{"formula": "ilmenite-type zinc metatitanate", "sg": "R-3", "case": "-0.5% strain applied along the [0001] axis", "xc": "r2SCAN", "volume per atom [Å³/atom]": 10.3}
{"formula": "trigonal C3Ge2S3SiZn3", "sg": "P31m", "case": "P31m site ordering, fraction of unlike pairs = 67%", "xc": "r2SCAN", "volume per atom [Å³/atom]": 14.7}
{"formula": "orthorhombic Al7Pt5Rh2", "sg": "Cmmm", "xc": "PBEsol", "volume per atom [Å³/atom]": 14.0}
{"formula": "trigonal Ag2Cu3Rh", "sg": "P3m1", "xc": "MACE-MPA-0 (machine-learned potential)", "volume per atom [Å³/atom]": 14.6}
{"formula": "orthorhombic Ba4GaO8Ta", "sg": "Cmmm", "xc": "r2SCAN", "volume per atom [Å³/atom]": 15.7}
{"formula": "tetragonal Co2CrCuN", "sg": "P4/mmm", "xc": "BEEF-vdW", "volume per atom [Å³/atom]": 10.8}
{"formula": "tetragonal Ag2CoCu2", "sg": "I4/mmm", "case": "+2% equibiaxial strain in (001)", "xc": "LDA", "volume per atom [Å³/atom]": 12.8}
{"formula": "Rb2NiF4", "sg": "I4/mmm", "case": "spins parallel", "xc": "r2SCAN", "volume per atom [Å³/atom]": 16.3}
{"formula": "monoclinic Ba2Cd2Cu2S5", "sg": "C2/m", "xc": "SevenNet-0 (machine-learned potential)", "volume per atom [Å³/atom]": 23.7}
{"formula": "triclinic GaO8ScV2", "sg": "P-1", "xc": "PET-OMAD-S (machine-learned potential)", "volume per atom [Å³/atom]": 10.1}
{"formula": "Mn3Fe3Pt2Ni2", "sg": "P4mm", "xc": "PBEsol", "volume per atom [Å³/atom]": 12.2}
{"formula": "hexagonal Mn3S2Se", "sg": "P6_3mc", "xc": "PET-OMat-S (machine-learned potential)", "volume per atom [Å³/atom]": 23.7}
{"formula": "monoclinic S4Se4Sn3Ti", "sg": "Pm", "xc": "r2SCAN+rVV10", "volume per atom [Å³/atom]": 24.1}
{"formula": "orthorhombic AlBIn2Sb4", "sg": "Amm2", "xc": "TPSS", "volume per atom [Å³/atom]": 29.5}
{"formula": "rhombohedral ordered BeZnS0.5Te1.5", "sg": "R3m", "xc": "r2SCAN+D3(BJ)", "volume per atom [Å³/atom]": 22.9}
{"formula": "rhombohedral Sc8Se3", "sg": "R-3m", "xc": "rev-vdW-DF2", "volume per atom [Å³/atom]": 22.7}
{"formula": "orthorhombic ordered NaGaSe0.5Te1.5", "sg": "Fmm2", "xc": "PBEsol", "volume per atom [Å³/atom]": 26.5}
{"formula": "monoclinic CoFe2Mn3", "sg": "P2/m", "case": "-1.5% equibiaxial strain in (010)", "xc": "PBEsol", "volume per atom [Å³/atom]": 10.0}
{"formula": "hexagonal CdHfIn2O6", "sg": "P-6m2", "xc": "PBEsol", "volume per atom [Å³/atom]": 13.8}
{"formula": "tetragonal Cu8Hg", "sg": "I4/mmm", "xc": "PBEsol", "volume per atom [Å³/atom]": 12.3}
{"formula": "tetragonal Co3Fe8MnPt4", "sg": "P4mm", "xc": "PET-OMat-S (machine-learned potential)", "volume per atom [Å³/atom]": 12.7}
{"formula": "cubic carbon ditelluride", "sg": "Pa-3", "case": "under an applied pressure of 2 GPa", "xc": "LDA", "volume per atom [Å³/atom]": 28.0}
{"formula": "tetragonal CHN", "sg": "I4mm", "case": "under an applied pressure of 1 GPa", "xc": "MACE-MPA-0+D3(BJ) (machine-learned potential)", "remark": "doubtful: it relaxed to a cell whose proportions differ from the given one's by over 8%", "volume per atom [Å³/atom]": 10.2}
{"formula": "trigonal Mg3Pb3Se2Te4", "sg": "P3m1", "xc": "HSE06", "volume per atom [Å³/atom]": 36.5}
{"formula": "C2Cl4N3P", "sg": "Cmcm", "case": "at 1.5 GPa", "xc": "r2SCAN+D4", "volume per atom [Å³/atom]": 17.7}
{"formula": "Na3OsS4", "sg": "I4/mmm", "xc": "PBEsol", "volume per atom [Å³/atom]": 19.7}
{"formula": "α-cristobalite germanium dioxide", "sg": "P4_12_12", "case": "+0.8% equibiaxial strain in (100)", "xc": "MACE-MPA-0+D3(BJ) (machine-learned potential)", "volume per atom [Å³/atom]": 15.1, "lab value": "unstrained GeO2 (P42/mnm): volume = 9.26 Å³/atom (diffraction)"}
{"formula": "orthorhombic CFeY2", "sg": "Immm", "case": "ferromagnetic configuration", "xc": "PBEsol", "volume per atom [Å³/atom]": 20.1}
{"formula": "NbTi2Te6", "sg": "C2/m", "xc": "rVV10", "volume per atom [Å³/atom]": 28.7}
{"formula": "nickeline (nickel arsenide)", "xc": "revTPSS", "volume per atom [Å³/atom]": 13.8, "lab value": "volume = 14.07 Å³/atom (diffraction)"}
{"formula": "BaCa2Sn", "sg": "Cmcm", "case": "+0.8% biaxial strain in the (001) plane", "xc": "HSE06", "volume per atom [Å³/atom]": 41.0}
{"formula": "rhombohedral OSc2Zn", "sg": "R-3m", "xc": "LDA", "volume per atom [Å³/atom]": 14.3}